Computed values

| formula | space group | system | experimental value | functional | remark | result |
|---|---|---|---|---|---|---|
| C7H5P | Pc | +1% uniaxial deformation along [010] | - | r2SCAN+D3(BJ) | doubtful | reciprocal of the direction-averaged inverse hole effective mass 2.478 m_0 |
| ZnMoO4 | I41/a | - | - | DFT-PBEsol | - | reciprocal of the direction-averaged inverse hole effective mass 3.086 m_0 |
| Sc3Ag3ReSe8 | R-3m | - | - | DFT (r2SCAN) | - | reciprocal of the direction-averaged inverse hole effective mass 0.284 m_0 |
| CdHfN2 | I41/amd | - | - | DFT (LDA) | - | reciprocal of the direction-averaged inverse hole effective mass 0.584 m_0 |
| Si2H7NS | Cc | - | - | r2SCAN+rVV10 | doubtful | reciprocal of the direction-averaged inverse hole effective mass 1.775 m_0 |
| C5H5BO4 | P21/c | biaxially strained by -2.4% in the (001) plane | - | rVV10 | - | reciprocal of the direction-averaged inverse hole effective mass 2.165 m_0; strain energy per atom 1.509 meV/atom; mean in-plane stress (negative in compression) -1.093 GPa |
| Pb8S5SeTe2 | P2/m | - | - | DFT (r2SCAN) | doubtful | reciprocal of the direction-averaged inverse hole effective mass 0.131 m_0 |
| KGeO2H | Cmcm | - | - | DFT (r2SCAN) | doubtful | reciprocal of the direction-averaged inverse hole effective mass 1.813 m_0 |
| Sr3Y2Cu2O5Se2 | I4/mmm | - | - | DFT-PBEsol | - | reciprocal of the direction-averaged inverse hole effective mass 0.811 m_0 |
| C6H6BrN | P21/m | P = 6 GPa | - | MS1 | doubtful | reciprocal of the direction-averaged inverse hole effective mass 3.026 m_0 |
| CSe2 | Pbcn | - | - | TASK | doubtful | reciprocal of the direction-averaged inverse hole effective mass 1.206 m_0 |
| C10H4Cl2N4S4 | P21/c | - | - | HSE06+D3 | doubtful | reciprocal of the direction-averaged inverse hole effective mass 1.393 m_0 |
| HfSn3S7Se | R3m | -0.8% biaxial strain in the (0001) plane | - | DFT (r2SCAN) | - | reciprocal of the direction-averaged inverse hole effective mass 0.966 m_0; strain energy per atom 1.065 meV/atom; mean in-plane stress (negative in compression) -0.821 GPa |
| BTe | Fmm2 | - | - | rev-vdW-DF2 | doubtful | reciprocal of the direction-averaged inverse hole effective mass 0.285 m_0 |
| α-AgSbS2 | C2/c | - | - | DFT (r2SCAN) | - | reciprocal of the direction-averaged inverse hole effective mass 1.135 m_0 |
| Ga3Al2P4Sb | Imm2 | (001)-plane biaxial strain: +4.5%, cell clamped out of plane | - | DFT (r2SCAN) | - | reciprocal of the direction-averaged inverse hole effective mass 0.240 m_0; strain energy per atom 45.49 meV/atom; mean in-plane stress (negative in compression) 6.777 GPa |
| C4H9NO4Te | Pc | - | - | r2SCAN+D3(BJ) | - | reciprocal of the direction-averaged inverse hole effective mass 3.998 m_0 |
| KAg2PSe4 | I222 | in the unit cell of KAu2PSe4 | - | rSCAN | - | reciprocal of the direction-averaged inverse hole effective mass 0.467 m_0 |
| Mg2SnSiN4 | Aem2 | - | - | AK13 | doubtful | reciprocal of the direction-averaged inverse hole effective mass 1.350 m_0 |
| C7H6ClNO2 | P-1 | P = 4.5 GPa | - | r2SCAN+D3(BJ) | - | reciprocal of the direction-averaged inverse hole effective mass 3.721 m_0 |
| CdGa4Sb4Se | Cm | - | - | DFT (r2SCAN) | - | reciprocal of the direction-averaged inverse hole effective mass 0.066 m_0 |
| NaAu3TiTe4 | P-43m | - | - | DFT-PBEsol | - | reciprocal of the direction-averaged inverse hole effective mass 0.280 m_0 |
| SrSn2NiF8 | P2/m | - | - | SOGGA | - | reciprocal of the direction-averaged inverse hole effective mass 1.218 m_0; maximum local spin moment 1.643 Bohr magnetons |
| SrTa2O6 | P4/mmm | biaxially strained by +2% in the (001) plane | - | DFT (r2SCAN) | doubtful | reciprocal of the direction-averaged inverse hole effective mass 1.515 m_0 |
| La2GeBr2 | P-3m1 | - | - | MS0 | - | reciprocal of the direction-averaged inverse hole effective mass 0.902 m_0 |
| WSe2 | P-6m2 | - | WSe2 (monolayer, P63/mmc): hole mass = 0.45 m_e (monolayer, temperature dependence of Shubnikov-de Haas oscillation amplitude) | HSE06+D3 | doubtful | reciprocal of the direction-averaged inverse hole effective mass 0.555 m_0 |
| BeHg3S4 | P-43m | biaxially strained by +1.2% in the (001) plane | - | DFT-PBEsol | - | reciprocal of the direction-averaged inverse hole effective mass 0.875 m_0; strain energy per atom 1.135 meV/atom; mean in-plane stress (negative in compression) 0.746 GPa |
| C7H3IN4 | P21 | P = 4.5 GPa | - | optB86b-vdW | - | reciprocal of the direction-averaged inverse hole effective mass 0.940 m_0 |
| Sr6AsP2At3 | C2/m | +2% uniaxial deformation along [100], cell otherwise fixed | - | DFT-PBEsol | doubtful | reciprocal of the direction-averaged inverse hole effective mass 0.595 m_0 |
| ScBN2 | Pmma | - | - | DFT (LDA) | doubtful: the gap is so narrow that the bands may be inverted | reciprocal of the direction-averaged inverse hole effective mass 0.610 m_0 |
| Li3GaH6 | C2/m | - | - | vdW-DF2 | - | reciprocal of the direction-averaged inverse hole effective mass 0.491 m_0 |
| C7H3F2As | P21/m | P = 4 GPa | - | r2SCAN+D3(BJ) | doubtful | reciprocal of the direction-averaged inverse hole effective mass 1.989 m_0 |